{"compound": "As2Ga3InNP", "space_group": "Pmm2, no. 25", "method": "PBEsol", "V/N [A^3/atom]": 19.9}
{"compound": "FeMnPt2", "space_group": "Pmmm, no. 47", "method": "rVV10", "remark": "not the ground state", "V/N [A^3/atom]": 14.8}
{"compound": "Ge2NbZr2", "space_group": "P4/mbm, no. 127", "method": "PBEsol", "V/N [A^3/atom]": 18.0}
{"compound": "Eu3SnTe5Zn", "space_group": "R3m, no. 160", "method": "PET-OMat-S (machine-learned potential)", "V/N [A^3/atom]": 32.7}
{"compound": "CIn4SSe", "space_group": "Imma, no. 74", "method": "r²SCAN", "V/N [A^3/atom]": 23.9}
{"compound": "BiIn2Ni3", "space_group": "P6/mmm, no. 191", "system": "(0001) biaxial strain, ε = +0.75%", "method": "OFR2", "V/N [A^3/atom]": 17.6}
{"compound": "NbSeSi", "space_group": "P4/nmm, no. 129", "system": "(001) biaxial strain, ε = +1.6%", "method": "r2SCAN+D3(BJ)", "V/N [A^3/atom]": 18.4}
{"compound": "ScCu7O12", "space_group": "Im-3", "method": "r²SCAN", "V/N [A^3/atom]": 9.3}
{"compound": "Fe2Pd3PtRh2", "space_group": "Pmmm, no. 47", "method": "PET-OMat-S (machine-learned potential)", "V/N [A^3/atom]": 14.4}
{"compound": "GeO4Si", "space_group": "I41md, no. 109", "system": "(001) biaxial strain, ε = -3%", "method": "r²SCAN", "V/N [A^3/atom]": 8.2}
{"compound": "N2Si2Ti3V", "space_group": "P-3m1, no. 164", "method": "PBEsol", "V/N [A^3/atom]": 11.7}
{"compound": "Hg5S3SeTe", "space_group": "R3m, no. 160", "method": "SevenNet-l3i5 (machine-learned potential)", "V/N [A^3/atom]": 23.7}
{"compound": "AsInSeZn", "space_group": "R3m, no. 160", "method": "HSE06", "V/N [A^3/atom]": 26.0}
{"compound": "AgGaSe2", "space_group": "P-4m2", "method": "PBEsol", "V/N [A^3/atom]": 24.3, "measured": "AgGaSe2 (I-42d): volume = 24.42 Å³/atom (diffraction)"}
{"compound": "HfS6VZr", "space_group": "Cm, no. 8", "system": "spin-polarized, FM", "method": "rVV10", "V/N [A^3/atom]": 21.3}
{"compound": "Br5CuLi4", "space_group": "R3m, no. 160", "method": "PET-MAD-S 1.6 (machine-learned potential)", "V/N [A^3/atom]": 24.2}
{"compound": "AlCr", "space_group": "Fd-3m, no. 227", "method": "r²SCAN", "V/N [A^3/atom]": 13.8}
{"compound": "HgMg2Te4Zn", "space_group": "Pm, no. 6", "method": "r²SCAN", "V/N [A^3/atom]": 32.8}
{"compound": "Ta4Mo3", "space_group": "I4/mmm", "method": "PBEsol", "V/N [A^3/atom]": 16.5}
{"compound": "Hg9Mg2S6Te6Zn", "space_group": "Cm, no. 8", "method": "PBEsol", "V/N [A^3/atom]": 28.9}
{"compound": "Cd4Pb2Se3Te3", "space_group": "Cm, no. 8", "system": "pressure: 3 GPa", "method": "SevenNet-l3i5 (machine-learned potential)", "V/N [A^3/atom]": 31.1}
{"compound": "BaLa3Te4", "space_group": "Cmmm", "method": "r²SCAN", "V/N [A^3/atom]": 36.1}
{"compound": "Al2Ga3As5", "space_group": "Imm2", "method": "PBEsol", "V/N [A^3/atom]": 22.8}
{"compound": "Co5Mo2Pt", "space_group": "Amm2, no. 38", "method": "MACE-MPA-0 (machine-learned potential)", "V/N [A^3/atom]": 12.3}